Simulation summary

Na<sub>2</sub>Cu<sub>2</sub>SeTe (space group P4mm)
functional: r2SCAN
formation energy: -0.65 eV per atom

alpha-WO<sub>3</sub> (space group P4/ncc)
functional: PBEsol
length of lattice vector a: 5.272 Å
unit-cell parameter c: 7.833 Å
ρ: 7.074 g cm⁻³
mean nearest-neighbor separation: 1.837 Å
smallest separation between any tungsten atom and another atom: 1.772 Å
lab value: a = 5.288, c = 7.863 Å (diffraction); WO3 (γ, monoclinic, distorted ReO3 type, P21/c): density = 7.21 g/cm³ (295 K)

Mo<sub>2</sub>Ru (space group Fm-3m), at 3 GPa
functional: revPBE
DOS within ~0.2 eV of E<sub>F</sub>: 1.074 states/eV per atom
average Fermi velocity: 4.440 10⁵ m/s

WZrN<sub>2</sub> (space group P6<sub>3</sub>/mmc), in the WMoN<sub>2</sub> lattice
functional: LDA
DOS within ~0.2 eV of E<sub>F</sub>: 0.448 states/eV per atom

Sc<sub>2</sub>InAlO<sub>6</sub> (space group R3), 77% unlike-species pairs, R3 ordering
functional: MACE-MPA-0+D3(BJ) (machine-learned potential)
V/N: 11.2 Å^3/atom

CsF<sub>6</sub>ScTl<sub>2</sub> (space group No. 87), at 2 GPa
functional: r2SCAN0
calculated VBM–CBM gap: 6.17 eV

hexagonal YAlO<sub>3</sub>
functional: r2SCAN
remark: doubtful: it includes the strain energy of another functional's geometry
formation energy: -3.59 eV per atom
lab value: YAlO3 (perovskite, Pnma): formation enthalpy = -1813.4 kJ/mol (298 K)

TiIrAl (space group P3m1)
functional: revTPSS
DOS within ~0.2 eV of E<sub>F</sub>: 1.033 states/eV per atom
average Fermi velocity: 2.577 10⁵ m/s

half-Heusler YPtSb, under biaxial strain of +1% in the (001) plane
functional: HSE06
calculated VBM–CBM gap: 0.82 eV
lab value: unstrained YPtSb (F-43m): band gap = 0.16 eV (high-temperature resistivity)

WTaN2 (space group P-3m1)
functional: SevenNet-0 (machine-learned potential)
formation energy: -0.58 eV per atom

IrCoNiAl<sub>3</sub> (space group P4mm)
functional: PBEsol
magnetization M: 0.08 Bohr magnetons per atom

CsTlCl<sub>3</sub> (space group Fm-3m), under biaxial strain of -1% in the (001) plane
functional: PBEsol
V/N: 32.9 Å^3/atom

SnHfO<sub>4</sub> (space group I4<sub>1</sub>/a)
functional: HSE06@PBE
calculated lowest direct bandgap: 4.840 eV

SnPbSeTe (space group Pm)
functional: r2SCAN
remark: doubtful: it includes the strain energy of another functional's geometry
formation energy: -0.46 eV per atom

HfCo<sub>2</sub>Si (space group P4/mmm), uniaxial strain ∥ [110]: +1%
functional: rev-vdW-DF2
DOS within ~0.2 eV of E<sub>F</sub>: 0.706 states/eV per atom

HfTiSi<sub>3</sub>Ge (space group Cm)
functional: PET-OMat-S (machine-learned potential)
Hill-averaged shear modulus G<sub>H</sub>: 80.19 GPa
VRH Young's modulus: 197.2 GPa
polycrystalline Poisson's ratio ν (Hill average): 0.230
longitudinal sound velocity v<sub>l</sub> (polycrystalline): 5.840 km/s
shear sound speed (polycrystalline): 3.459 km/s
Θ<sub>D</sub> (elastic): 454.4 K

wurtzite GaAs (space group P63mc), +1.2% uniaxial strain along [11-20]
functional: Tersoff (force field)
V/N: 22.7 Å^3/atom
lab value: unstrained GaAs (F-43m): volume = 22.59 Å³/atom (diffraction)

SrCaTi2O6 (space group I-42m), -3.6% biaxial strain in the (001) plane, other dimensions held
functional: r2SCAN
m<sub>h</sub>* (harmonic average over directions): 0.954 m0
E<sub>strain</sub>: 41.98 meV atom⁻¹
direction-averaged in-plane stress σ<sub>ip</sub> (positive for tension): -17.57 GPa

TaSe<sub>2</sub>, sheet
functional: optB88-vdW
DOS within ~0.2 eV of E<sub>F</sub>: 0.830 states/eV per atom

TiPt<sub>2</sub>Se<sub>6</sub> (space group P-3m1), +2.4% (0001) biaxial strain, out-of-plane dimension fixed
functional: PBE+D3(BJ)
remark: doubtful: the average over energy may be far from the value at the Fermi level itself, and can even change the other way
DOS within ~0.2 eV of E<sub>F</sub>: 0.292 states/eV per atom

fluorite-type CoSi2 (space group Fm-3m), -1.6% biaxial strain in the (001) plane
functional: PBEsol
calculated VBM–CBM gap: 0.00 eV

CoCu (space group P-6m2), under biaxial strain of -0.8% in the (11-20) plane
functional: MEAM (force field)
V/N: 11.5 Å^3/atom

MnCo<sub>5</sub>Pd<sub>2</sub> (space group P3m1)
functional: LDA
remark: doubtful
DOS within ~0.2 eV of E<sub>F</sub>: 1.179 states/eV per atom
spin polarization P close to the Fermi level: -18.60 %
largest atomic spin magnetic moment: 1.722 μ_B

Sr2TiRuO6 (space group P4/mmm), -3% biaxial strain in the (001) plane
functional: optB88-vdW
DOS within ~0.2 eV of E<sub>F</sub>: 0.453 states/eV per atom
E<sub>strain</sub>: 27.52 meV atom⁻¹
direction-averaged in-plane stress σ<sub>ip</sub> (positive for tension): -12.35 GPa